Calculations on rock salt barium monoselenide (under 4 GPa) with GW (G₀W₀@PBE) yield a theoretical band gap of 2.9 eV. When BaSe (Fm-3m) at ambient pressure is measured, the band gap is 3.6 eV. With PET-OMat-S (machine-learned potential), we obtain for hcp yttrium (remark: without LO-TO splitting) a highest zone-center phonon of 141 cm⁻¹. Calculations on trigonal AlBPSb in P3m1 with PET-OMAD-S (machine-learned potential) yield an elastic constant C44 of 33.65 GPa, a Poisson's ratio (Hill average) of 0.264, a Vickers hardness (empirical estimate) of 7.369 GPa, a longitudinal speed of sound in a polycrystal of 6.079 km/s, a transverse speed of sound in a polycrystal of 3.441 km/s and an elastic Debye temperature of 425.6 K. With PBEsol, we obtain for trigonal Al$_2$As$_3$B in P3m1 a lowest optical phonon at the zone centre (negative if imaginary) of 61.53 cm⁻¹, a mean lattice thermal conductivity at 300 K of 31.15 W/(m K), a lattice thermal conductivity across the c axis at 300 K of 33.66 W/(m K), a lattice thermal conductivity along the c axis at 300 K of 26.13 W/(m K) and a mean lattice thermal conductivity at 300 K with a single isotope of each element of 31.35 W/(m K). Calculations on cubic ordered Ta$_{0.25}$Nb$_{0.75}$ in Fm-3m with PBEsol yield a density of 10.90 g/cm³, a mean distance to the nearest neighbour of 2.834 Å, a lattice constant a of 6.544 Å, a mean distance from Nb to its 8 nearest neighbours of 2.834 Å and a mean distance from Ta to its 8 nearest neighbours of 2.834 Å. With HSE06, we obtain for rutile GeO2 in P42/mnm (-2.4% biaxial strain in the (001) plane) a theoretical smallest direct gap of 3.854 eV. In the lab, unstrained GeO2 (rutile, P42/mnm) shows an optical gap of 5.35 eV (direct-allowed transition). Calculations on Ti2CN in P4/mmm with PBEsol yield a bulk modulus of 284 GPa. With LDA, we obtain for YZnPb in F-43m a lowest optical phonon at the zone centre (negative if imaginary) of 123.3 cm⁻¹. Calculations on tetragonal Al$_2$CuTi in P4/mmm with PBEsol yield a density of states within about 0.2 eV of the Fermi level of 0.455 states/eV per atom, a mean Fermi velocity of 4.613 10⁵ m/s, a shear modulus (Hill average) of 81.29 GPa, a Young's modulus (Hill average) of 200.8 GPa, an elastic constant C11 of 214.3 GPa and an elastic constant C12 of 79.57 GPa. Calculations on rocksaline MgMoN$_2$ ((0001) biaxial strain, ε = +1%) with PBEsol yield a theoretical smallest direct gap of 1.576 eV. Calculations on tetragonal Co$_2$MoRu in P4/mmm (fixed TaRuCo$_2$ cell) with PBEsol (remark: without LO-TO splitting) yield a highest zone-center phonon of 213 cm⁻¹. Calculations on AuCu3-type In$_3$Y (under 8 GPa) with r2SCAN yield a density of states within about 0.2 eV of the Fermi level of 0.421 states/eV per atom. With PBE+SOC, we obtain for cubic aluminium antimonide (under 1 GPa) a volume of 30 Å³ per atom. In the lab, AlSb (F-43m) at ambient pressure shows a volume of 28.86 Å³/atom (diffraction). With PBEsol, we obtain for rock salt zirconium(III) nitride (under 8 GPa) a density of states within about 0.2 eV of the Fermi level of 0.315 states/eV per atom, a mean Fermi velocity of 10.63 10⁵ m/s, a Drude plasma energy (mean over directions) of 9.112 eV and a resistivity times mean free path, ρλ (mean over directions) of 6.455 10⁻¹⁶ Ω m². As measured, ZrN (Fm-3m) has a plasma energy of 7.35 eV (film, 295 K, Drude-Lorentz fit to published optical spectra). With PBEsol, we obtain for Si2GeSn in P-4m2 (-1% biaxial strain in the (001) plane) a strain normal to the (001) plane of 0.812 %. Calculations on zinc-blende CdSe in F-43m with PBEsol (remark: doubtful) yield a mean linear thermal expansion coefficient at 300 K of 3.793 10⁻⁶/K. In the lab, CdSe (P63mc) shows a linear thermal expansion coefficient of 3.8 10⁻⁶/K (300 K).